Simulation summary

Formula  Symmetry  Case  Functional  Remark  Result  lab value
Be2CrCo  Fm-3m, no. 225  -  MACE-MPA-0 (machine-learned potential)  -  Hill-averaged shear modulus G_H 94.50 GPa; Hill-averaged Young's modulus 239.2 GPa; stiffness matrix element C11 242.3 GPa; stiffness matrix element C12 133.8 GPa; stiffness matrix element C44 137.0 GPa; Voigt-Reuss-Hill Poisson ratio ν_VRH 0.266  -
Mg4SSeTe2  Cm, no. 8  -  PET-MAD-S 1.6 (machine-learned potential)  -  Hill-averaged shear modulus G_H 16.06 GPa; Hill-averaged Young's modulus 42.81 GPa; Voigt-Reuss-Hill Poisson ratio ν_VRH 0.333; polycrystalline longitudinal sound velocity 4.378 km/s; polycrystalline shear wave velocity 2.193 km/s; Debye characteristic temperature from elastic data 238.9 K  -
c-hafnium dioxide  -  -  DFT-LDA  -  Hill-averaged shear modulus G_H 125.5 GPa; Hill-averaged Young's modulus 329.0 GPa; stiffness matrix element C11 617.8 GPa; stiffness matrix element C12 124.8 GPa; stiffness matrix element C44 77.03 GPa  HfO2 (P21/c): shear modulus 109.2 GPa (powder, sonic resonance at room temperature); HfO2 (monoclinic, P21/c): Young's modulus 240 GPa (298 K)
SnTiO3  Imma, no. 74  -  DFT (PBE)  -  Hill-averaged shear modulus G_H 73.34 GPa; Hill-averaged Young's modulus 189.8 GPa; Voigt-Reuss-Hill Poisson ratio ν_VRH 0.294; polycrystalline longitudinal sound velocity 6.578 km/s; polycrystalline shear wave velocity 3.553 km/s  -
zinc-blende CdSe  F-43m  -  r2SCAN meta-GGA  -  Hill-averaged shear modulus G_H 15.38 GPa; Hill-averaged Young's modulus 42.00 GPa; stiffness matrix element C11 63.45 GPa; stiffness matrix element C12 46.23 GPa; stiffness matrix element C44 22.68 GPa  CdSe (F-43m): Young's modulus 53 GPa (film, on GaSb (211)B substrate, nanoindentation); CdSe (P63mc): shear modulus 15.29 GPa (polycrystal, 295 K, from pulse-echo speeds of sound)
WTaAl4  Imma, no. 74  -  MACE-MPA-0 (machine-learned potential)  -  Hill-averaged shear modulus G_H 53.14 GPa; Hill-averaged Young's modulus 143.4 GPa; Voigt-Reuss-Hill Poisson ratio ν_VRH 0.350; polycrystalline longitudinal sound velocity 5.216 km/s; polycrystalline shear wave velocity 2.508 km/s; Debye characteristic temperature from elastic data 336.8 K  -
InAlPSb  P3m1, no. 156  -  DFT (PBE)  doubtful  Hill-averaged shear modulus G_H 26.24 GPa; Hill-averaged Young's modulus 67.37 GPa; stiffness matrix element C11 89.50 GPa; stiffness matrix element C12 38.95 GPa; stiffness matrix element C13 24.66 GPa; stiffness matrix element C33 111.7 GPa  -
MgSn3Zn2O6  Pm, no. 6  -  MACE-MPA-0+D3(BJ) (machine-learned potential)  -  Hill-averaged shear modulus G_H 25.36 GPa; Hill-averaged Young's modulus 67.61 GPa; Voigt-Reuss-Hill Poisson ratio ν_VRH 0.333; polycrystalline longitudinal sound velocity 4.278 km/s; polycrystalline shear wave velocity 2.140 km/s; Debye characteristic temperature from elastic data 288.7 K  -
cuprite (dicopper oxide)  -  -  DFT (PBEsol)  -  Hill-averaged shear modulus G_H 5.38 GPa; Hill-averaged Young's modulus 15.91 GPa; stiffness matrix element C11 142.8 GPa; stiffness matrix element C12 125.4 GPa; stiffness matrix element C44 3.87 GPa  shear modulus 10.35 GPa (cuprite), Young's modulus 30.12 GPa, C11 126.1 GPa (cuprite, 293 K), C12 108.6 GPa (cuprite, 293 K), C44 10.9 GPa (cubic)
zincblende gallium(III) nitride  F-43m, no. 216  external pressure of 4 GPa  GFN1-xTB (tight binding)  -  Hill-averaged shear modulus G_H 55.95 GPa; Hill-averaged Young's modulus 144.5 GPa; stiffness matrix element C11 165.1 GPa; stiffness matrix element C12 90.56 GPa; stiffness matrix element C44 73.49 GPa  GaN (F-43m): Young's modulus 293 GPa (film, Berkovich nanoindentation), C12 149 GPa (film, 515 nm, 295 K, surface Brillouin scattering), C44 157.7 GPa (film, 515 nm, 295 K, surface Brillouin scattering); GaN (F-43m) at ambient pressure: C11 285 GPa (4.7 K, picosecond acoustics); GaN (P63mc) at ambient pressure: shear modulus 118 GPa
Ga3PAs2  Imm2, no. 44  -  DFT-LDA  -  Hill-averaged shear modulus G_H 49.08 GPa; Hill-averaged Young's modulus 122.1 GPa; Voigt-Reuss-Hill Poisson ratio ν_VRH 0.244; estimated Vickers hardness (empirical correlation) 7.411 GPa; polycrystalline longitudinal sound velocity 5.339 km/s  -
InGaS3  Cm, no. 8  -  PET-MAD-S 1.6 (machine-learned potential)  doubtful: it relaxed to a cell whose proportions differ from the given one's by over 8%  Hill-averaged shear modulus G_H 22.07 GPa; Hill-averaged Young's modulus 57.17 GPa; Voigt-Reuss-Hill Poisson ratio ν_VRH 0.295; polycrystalline longitudinal sound velocity 4.215 km/s; polycrystalline shear wave velocity 2.273 km/s; Debye characteristic temperature from elastic data 270.3 K  -
ordered Sc0.8Al0.2N  I4/mmm, no. 139  -  SevenNet-l3i5 (machine-learned potential)  -  Hill-averaged shear modulus G_H 139.0 GPa; Hill-averaged Young's modulus 341.0 GPa; stiffness matrix element C11 399.8 GPa; stiffness matrix element C12 103.8 GPa; stiffness matrix element C13 122.3 GPa; stiffness matrix element C33 372.6 GPa  -
CSi3O8  C2, no. 5  -  MACE-MPA-0+D3(BJ) (machine-learned potential)  -  Hill-averaged shear modulus G_H 49.30 GPa; Hill-averaged Young's modulus 102.7 GPa  -
NiFe2Co  I4/mmm, no. 139  -  MACE-MPA-0 (machine-learned potential)  -  Hill-averaged shear modulus G_H 54.58 GPa; Hill-averaged Young's modulus 146.0 GPa; Voigt-Reuss-Hill Poisson ratio ν_VRH 0.338; polycrystalline longitudinal sound velocity 5.186 km/s; polycrystalline shear wave velocity 2.567 km/s; Debye characteristic temperature from elastic data 380.1 K  -
ordered InP0.75Sb0.25  Amm2, no. 38  -  r2SCAN meta-GGA  -  Hill-averaged shear modulus G_H 30.01 GPa; Hill-averaged Young's modulus 77.12 GPa; Voigt-Reuss-Hill Poisson ratio ν_VRH 0.285; estimated Vickers hardness (empirical correlation) 4.531 GPa; polycrystalline longitudinal sound velocity 4.468 km/s; polycrystalline shear wave velocity 2.450 km/s  -
beta-cuprous chloride  -  -  SevenNet-l3i5 (machine-learned potential)  -  Hill-averaged shear modulus G_H 9.80 GPa; Hill-averaged Young's modulus 27.62 GPa; stiffness matrix element C11 64.18 GPa; stiffness matrix element C12 46.13 GPa; stiffness matrix element C13 41.04 GPa; stiffness matrix element C33 71.44 GPa  CuCl (F-43m): shear modulus 8.9 GPa, Young's modulus 24.8 GPa
diamond cubic Si  Fd-3m  -  MACE-MPA-0 (machine-learned potential)  -  Hill-averaged shear modulus G_H 49.17 GPa; Hill-averaged Young's modulus 124.0 GPa; stiffness matrix element C11 127.3 GPa; stiffness matrix element C12 65.86 GPa; stiffness matrix element C44 67.37 GPa; Voigt-Reuss-Hill Poisson ratio ν_VRH 0.261  shear modulus 66.6 GPa (isotropic aggregate from single-crystal data), Young's modulus 160 GPa (roughly), C11 165.7 GPa (diamond cubic, single crystal, 300 K, picosecond acoustics phonon imaging), C12 65.23 GPa (diamond cubic, single crystal), C44 79.51 GPa (298 K), Poisson's ratio 0.28 (298 K)
cristobalite-type boron arsenate  -  -  AM05  -  Hill-averaged shear modulus G_H 40.12 GPa; Hill-averaged Young's modulus 96.70 GPa; stiffness matrix element C11 114.2 GPa; stiffness matrix element C12 -7.45 GPa; stiffness matrix element C13 47.78 GPa  -
In5GaNAs5  Cm, no. 8  -  MACE-MPA-0 (machine-learned potential)  -  Hill-averaged shear modulus G_H 22.78 GPa; Hill-averaged Young's modulus 60.25 GPa; Voigt-Reuss-Hill Poisson ratio ν_VRH 0.322; estimated Vickers hardness (empirical correlation) 3.440 GPa; polycrystalline longitudinal sound velocity 3.975 km/s; polycrystalline shear wave velocity 2.036 km/s  -
ZrMo3Fe3Sn6  Cmm2  -  PET-OMat-S (machine-learned potential)  -  Hill-averaged shear modulus G_H 67.23 GPa; Hill-averaged Young's modulus 169.9 GPa; Voigt-Reuss-Hill Poisson ratio ν_VRH 0.263; polycrystalline longitudinal sound velocity 4.893 km/s; polycrystalline shear wave velocity 2.773 km/s; Debye characteristic temperature from elastic data 347.8 K  -
carbon  Fd-3m, no. 227  -  optB88-vdW  -  Hill-averaged shear modulus G_H 504.4 GPa; Hill-averaged Young's modulus 1081 GPa; stiffness matrix element C11 1018 GPa; stiffness matrix element C12 121.6 GPa; stiffness matrix element C44 545.8 GPa  shear modulus 536 GPa (diamond, Voigt average of single-crystal constants), Young's modulus 1000 GPa (diamond, type IIa), C11 1079 GPa (diamond, single crystal, 298 K, adiabatic), C12 125 GPa (diamond, 300 K), C44 576 GPa (diamond, 300 K)
NiAgCu2  P2/m, no. 10  -  PET-OMat-S (machine-learned potential)  -  Hill-averaged shear modulus G_H 49.17 GPa; Hill-averaged Young's modulus 132.2 GPa; Voigt-Reuss-Hill Poisson ratio ν_VRH 0.344; polycrystalline longitudinal sound velocity 4.705 km/s; polycrystalline shear wave velocity 2.292 km/s; Debye characteristic temperature from elastic data 325.8 K  -
NaAlGe  F-43m, no. 216  -  r2SCAN meta-GGA  -  Hill-averaged shear modulus G_H 36.84 GPa; Hill-averaged Young's modulus 89.01 GPa; stiffness matrix element C11 114.3 GPa; stiffness matrix element C12 19.09 GPa; stiffness matrix element C44 31.00 GPa  -